As measured, TiRu (B2, Pm-3m) at ambient pressure has a band gap of 0 eV (a metal, no gap). When B2 TiRu (pressure: 3 GPa) is calculated with PBE, the calculated band gap is 0.00 eV. Measurements on unstrained KTaO3 (Pm-3m) find a band gap of 3.4 eV. When KTaO3 in Pm-3m (+2.4% biaxial strain in the (001) plane, other dimensions held) is calculated with PBEsol, the calculated band gap is 1.94 eV. We ran LDA on Ca2Pd2Mg in Immm and found that its calculated band gap is 0.00 eV. Experiment gives unstrained CdCl2 (R-3m) a band gap of 6.4 eV (single crystal, near-normal-incidence reflectance). When CdCl2 (cadmium chloride) in R-3m (+1.6% [11-20] uniaxial strain) is calculated with PBE+D4, the calculated band gap is 3.20 eV. Experiment gives GaP (cubic, F-43m) at ambient pressure a band gap of 2.26 eV (300 K). When zinc-blende GaP in F-43m (at 1 GPa) is calculated with HSE06@PBE, the calculated band gap is 2.25 eV. As measured, AlAs (F-43m) has a band gap of 2.16 eV (298 K). We ran PBE on wurtzite aluminum arsenide in P63mc and found that its calculated band gap is 1.68 eV. We ran PBEsol on Ta2PtAl5 in P4/mmm and found that its calculated band gap is 0.00 eV. When BeZnS2 in P-4m2 (under uniaxial strain of +1% in the [100] direction, other dimensions fixed) is calculated with PW91, the calculated band gap is 3.09 eV. As measured, unstrained ScS (Fm-3m) has a band gap of 0 eV (a metal, no gap). When rock-salt ScS in Fm-3m (+0.8% uniaxial strain along [001]) is calculated with PBEsol, the calculated band gap is 0.00 eV. When CuAl6 in R-3 is calculated with LDA, the calculated band gap is 0.00 eV. When Ge2STe in R3m (+1.5% biaxial strain in the (0001) plane, other dimensions held) is calculated with PBE0@PBE, the calculated band gap is 1.46 eV. When BaSr3Cl8 in Pm-3m is calculated with HSE06@PBE, the calculated band gap is 6.63 eV. In experiments on Ca (Fm-3m) at ambient pressure, the band gap is 0 eV (a metal, no gap). We ran PBEsol on alpha-calcium (pressure: 6 GPa) and found that its calculated band gap is 0.00 eV. As measured, GeSe (orthorhombic) has a band gap of 1.2 eV (approximate value). We ran revPBE on rhombohedral germanium selenide and found that its calculated band gap is 0.29 eV. In the lab, AlN (2H, P63mc) at ambient pressure shows a band gap of 6.2 eV (direct). When wurtzite aluminum nitride (pressure: 1.5 GPa) is calculated with GW (G₀W₀@PBE), the calculated band gap is 5.72 eV. When CaRh2Ge2 in I4/mmm (in the unit cell of CaRh2Si2) is calculated with WC, the calculated band gap is 0.00 eV. When GaAlSb2 in P-4m2 is calculated with LDA, the calculated band gap is 0.32 eV. In the lab, unstrained Ag (Fm-3m) shows a band gap of 0 eV (a metal, no gap). When hcp Ag in P63/mmc (+0.5% biaxial strain in the (0001) plane) is calculated with PBEsol, the calculated band gap is 0.00 eV. As measured, unstrained CdBr2 (R-3m) has a band gap of 4.5 eV. We ran HSE06@PBE on CdCl2-type cadmium bromide (biaxially strained by -1.2% in the (0001) plane) and found that its calculated band gap is 3.85 eV. Measurements on NbAs (I41md) find a band gap of 0 eV (metallic, no gap). We ran PBE on NbAs in I41md and found that its calculated band gap is 0.00 eV. We ran PBEsol on ScYAlN3 in P3m1 and found that its calculated band gap is 0.24 eV. When BeCdSSe in P3m1 (biaxially strained by -2.25% in the (0001) plane) is calculated with LDA, the calculated band gap is 0.57 eV. We ran PBE on AuCu I (pressure: 9 GPa) and found that its calculated band gap is 0.00 eV. When fluorite-type strontium bromide is calculated with PBE0@PBE, the calculated band gap is 6.15 eV.